compound  symmetry  system  functional  remark  result  lab value
AlGa2P3  I-4m2  (001) plane strained biaxially by +3%, remaining dimensions unchanged  DD-r²SCANH  -  theoretical Eg 2.23 eV  -
ordered Ba0.5Ca0.5CuSi  P-3m1  -  PBEsol+D3  -  theoretical Eg 0.00 eV  -
RuAl5  P-3m1  -  GGA-PBEsol  without LO-TO splitting  highest Γ-point phonon frequency 354 cm-1  -
Al2Pd  Fm-3m  ε_biax = +2.4% in the (001) plane  r²SCAN  without LO-TO splitting  highest Γ-point phonon frequency 303 cm-1  -
scheelite-type strontium molybdate  -  ε_biax = +3% in the (100) plane  r²SCAN  -  cell volume per atom 15.1 Å³ per atom  unstrained SrMoO4 (I41/a): volume 14.64 Å³/atom (298 K, diffraction)
ordered Ga0.5Al0.5As0.75Sb0.25  Cmm2  -  GGA-PBEsol  -  formation enthalpy -0.28 eV/atom  -
AuNa4HCl2  P2/m  -  HSE  -  cell volume per atom 22.6 Å³ per atom  -
TiZnIn2  P4/mmm  on the lattice of ScZnIn2  HSE  doubtful: differences from other cells or methods may come from unequal k-meshes, smearings or other settings  frequency of the lowest Γ-point optical mode (negative values denote imaginary frequencies) 78.75 cm-1  -